Computed values

## rhombohedral CdHgZn$_2$S$_4$ [No. 160]
PBEsol results
unit-cell edge length a: 3.949 Å
c: 39.21 Å

## L12 Ni3Fe [Pm-3m]
LDA results
unit-cell edge length a: 3.450 Å
observed: a = 3.55 Å (cP4)

## Zr2CS MAX phase [P63/mmc], B substituting for C, 1 in 8
PBEsol results
unit-cell edge length a: 3.398 Å
c: 12.13 Å
average distance from the dopant site to its 6 nearest neighbors: 2.349 Å
relative change in volume per atom: 0.743 %

## trigonal CdZn$_2$O$_3$ [No. 156]
PBE results
unit-cell edge length a: 3.357 Å
c: 8.415 Å

## TaNb2N3 [P-6m2], Bi substituting for Nb, under +1.5% of biaxial strain in the (0001) plane, 1 in 8
PBEsol results
unit-cell edge length a: 2.975 Å
c: 8.698 Å
average distance from the dopant site to its 6 nearest neighbors: 2.419 Å
relative change in volume per atom: 1.817 %

## TaS$_2$ (tantalum disulphide), sheet
PBEsol results
unit-cell edge length a: 3.297 Å
average nearest-neighbor distance: 2.459 Å
height difference Δz between the highest and lowest atoms: 3.115 Å
avg. distance from Ta to its 6 NNs: 2.459 Å

## rhombohedral RuIr [No. 166]
PBEsol results
unit-cell edge length a: 2.683 Å
c: 13.17 Å
mass per unit volume: 17.80 g/cm^3
average nearest-neighbor distance: 2.683 Å
minimum distance between any two atoms: 2.683 Å

## natisite-type lithium titanosilicate, Zr$_{Ti}$, 1 in 4
PBEsol results
unit-cell edge length a: 6.514 Å
c: 4.363 Å
average distance from the dopant site to its nearest neighbor: 1.903 Å
relative change in volume per atom: 1.923 %

## fluorite-type PtIn$_2$, Sb$_{In}$, 1 in 16
PBE results
unit-cell edge length a: 6.475 Å
average distance from the dopant site to its 4 nearest neighbors: 2.773 Å
relative change in volume per atom: 0.379 %

## Co2Pd [I4/mmm], Ni substituting for Pd, 11.1% Ni
PBE results
unit-cell edge length a: 2.629 Å
c: 10.69 Å
average distance from the dopant site to its 12 nearest neighbors: 2.619 Å
relative change in volume per atom: -1.394 %

## orthorhombic FePtNi$_2$ [No. 47]
PBEsol results
unit-cell edge length a: 2.605 Å
b lattice parameter: 3.519 Å
c: 5.235 Å
mass per unit volume: 12.74 g/cm^3
average nearest-neighbor distance: 2.503 Å
minimum distance between any two atoms: 2.454 Å

## β-tungsten monoboride [No. 63]
PBE results
unit-cell edge length a: 3.179 Å
b lattice parameter: 8.501 Å
c: 3.103 Å
mass per unit volume: 15.42 g/cm^3
average nearest-neighbor distance: 2.099 Å
minimum distance between any two atoms: 1.866 Å
observed: a = 3.135, b = 8.454, c = 3.066 Å (on the paper's own axes), density 16 g/cm³ (β)

## BaTiO3 [Pmm2], under -3% of biaxial strain in the (100) plane
PBEsol results
unit-cell edge length a: 3.844 Å
b lattice parameter: 4.048 Å
c: 3.939 Å

## orthorhombic CoFe [No. 67]
PBEsol results
unit-cell edge length a: 2.781 Å
b lattice parameter: 3.954 Å
c: 7.896 Å
mass per unit volume: 8.781 g/cm^3
average nearest-neighbor distance: 2.406 Å
minimum distance between any two atoms: 2.406 Å
observed: CoFe (phase not stated): density 8.3 g/cm³ (Permendur, nominal 50% Co)

## NbWS3Se [P1]
r2SCAN+D3(BJ) results
unit-cell edge length a: 3.287 Å
b lattice parameter: 5.702 Å
c: 12.79 Å

## monoclinic ordered TiSi$_{0.5}$Ge$_{0.5}$ [No. 10]
PBE results
unit-cell edge length a: 2.875 Å
b lattice parameter: 3.791 Å
c: 5.759 Å
mass per unit volume: 5.288 g/cm^3
average nearest-neighbor distance: 2.622 Å
conventional-cell β: 100.5 degrees

## ZnAl2 [P-3m1], Si substituting for Al (next to 12 Al), 1 in 16
PBEsol results
unit-cell edge length a: 2.839 Å
c: 13.30 Å
average distance from the dopant site to its 12 nearest neighbors: 2.813 Å
relative change in volume per atom: -0.674 %

## Li4ZrO4 [Cmcm], N substituting for O (site 1 of 2), 12.5% N
PBEsol results
unit-cell edge length a: 8.279 Å
b lattice parameter: 7.413 Å
c: 6.336 Å
average distance from the dopant site to its 5 nearest neighbors: 2.097 Å
relative change in volume per atom: 2.026 %

## monoclinic SnMoSSe$_3$ [No. 8]
PBE+D3(BJ) results
unit-cell edge length a: 13.05 Å
b lattice parameter: 6.765 Å
c: 6.318 Å
mass per unit volume: 6.108 g/cm^3
average nearest-neighbor distance: 2.528 Å
conventional-cell β: 109.5 degrees

## Pd [Fm-3m]
PBE results
unit-cell edge length a: 3.947 Å
observed: a = 3.891 Å

## orthorhombic ordered Hf$_{0.5}$Ti$_{0.5}$Si [No. 31], Ge$_{Si}$ (next to 3 Hf, 2 Si and 4 Ti), 1 in 16
r2SCAN results
unit-cell edge length a: 3.704 Å
b lattice parameter: 6.698 Å
c: 5.132 Å
average distance from the dopant site to its 9 nearest neighbors: 2.662 Å
relative change in volume per atom: 0.454 %

## InAlSb2 [R3m], Pb substituting for In, 1 in 7
PBE results
unit-cell edge length a: 4.556 Å
c: 22.53 Å
average distance from the dopant site to its 4 nearest neighbors: 2.962 Å
relative change in volume per atom: 1.799 %

## C15 ZrMo2 [Fd-3m], W substituting for Zr, 1 in 8
PBE results
unit-cell edge length a: 7.578 Å
average distance from the dopant site to its 16 nearest neighbors: 3.153 Å
relative change in volume per atom: -1.297 %

## trigonal IrPd$_3$ [No. 164]
LDA results
unit-cell edge length a: 2.712 Å
c: 8.881 Å
mass per unit volume: 15.02 g/cm^3
average nearest-neighbor distance: 2.697 Å
minimum distance between any two atoms: 2.692 Å